Calculations on MgBe2ZnSeS3 [Cm] with r²SCAN yield a volume of 18.3 Å³ per atom.
With GGA-PBEsol, we obtain for Ni2In-type MnCoGe (-1.5% [11-20] uniaxial strain) a volume of 11.6 Å³ per atom.
Calculations on SrPbFeNbO6 [F-43m, cubic] with OFR2 (remark: not the ground state) yield a volume of 12.6 Å³ per atom.
Calculations on MgZn3S2Se2 [R3m, rhombohedral] (-0.5% [0001] uniaxial strain) with LDA yield a volume of 20.9 Å³ per atom.
Calculations on CaNiRuGe2 [I-4m2, tetragonal] with r²SCAN yield a volume of 17.1 Å³ per atom.
With EAM (force field), we obtain for PtAu3 [P4/mmm, tetragonal] a volume of 16.5 Å³ per atom.
With HSE06, we obtain for ScTe (scandium monotelluride) [P63/mmc, hexagonal] (at a pressure of 3 GPa) a volume of 24.0 Å³ per atom. Experimentally, ScTe (P63/mmc) at ambient pressure has a volume of 24.71 Å³/atom (293 K, diffraction).
Calculations on Ag2Au3Sn [P1, triclinic] with MACE-MPA-0 (machine-learned potential) yield a volume of 19.0 Å³ per atom.
Calculations on Pt2Te2SeS [Pm, monoclinic] with r²SCAN yield a volume of 22.9 Å³ per atom.
Calculations on HfTiNi2Si8 [P2/m, monoclinic] with GGA-PBEsol yield a volume of 14.9 Å³ per atom.
Calculations on Cd2ZrO4 [Pbam] with r2SCAN+D3(BJ)-ATM yield a volume of 12.9 Å³ per atom.
Calculations on Au3Ge [Pm-3m, cubic] with WC yield a volume of 17.5 Å³ per atom.
Calculations on Zn3CdSSe2Te [P1, triclinic] (+0.8% [001] uniaxial strain) with PET-MAD-S 1.6 (machine-learned potential) yield a volume of 24.8 Å³ per atom.
Calculations on Zn3CdO2S2 [C2] (+1% biaxial strain in the (001) plane) with PET-OMAD-S+D3(BJ) (machine-learned potential) yield a volume of 15.9 Å³ per atom.
With r²SCAN, we obtain for ScAuGe [F-43m] (-0.8% uniaxial strain along [111]) a volume of 20.2 Å³ per atom. As measured, unstrained ScAuGe (P63mc) has a volume of 18.34 Å³/atom (diffraction).
With MACE-MPA-0+D3(BJ) (machine-learned potential), we obtain for P2SSe2 [R-3m, rhombohedral] a volume of 19.8 Å³ per atom.
Calculations on AgF [P63/mmc] (-1.2% biaxial strain in the (0001) plane) with LAK yield a volume of 15.0 Å³ per atom. Experiment gives unstrained AgF (Fm-3m) a volume of 14.89 Å³/atom (diffraction).
With r2SCAN+rVV10, we obtain for Ge2TiCl8 [C2/m, monoclinic] a volume of 25.7 Å³ per atom.
Calculations on Cd3HgTe4 [P-4m2] with Stillinger-Weber (force field) yield a volume of 33.9 Å³ per atom.
Calculations on beta-diniobium carbide [P-31m, trigonal] with LAK yield a volume of 14.4 Å³ per atom.
With r²SCAN, we obtain for LuScAu2O6 [P2/m] (+3% biaxial strain in the (100) plane) a volume of 14.0 Å³ per atom.
With r2SCAN+rVV10, we obtain for Ti2NbCN2 [Imm2] a volume of 10.1 Å³ per atom.
With r2SCAN+SOC, we obtain for Ca2Zn3Al [Cm] a volume of 21.1 Å³ per atom.
With Stillinger-Weber (force field), we obtain for Cd3Hg3Se2Te4 [Cm, monoclinic] (-1.2% [010] uniaxial strain) a volume of 31.6 Å³ per atom.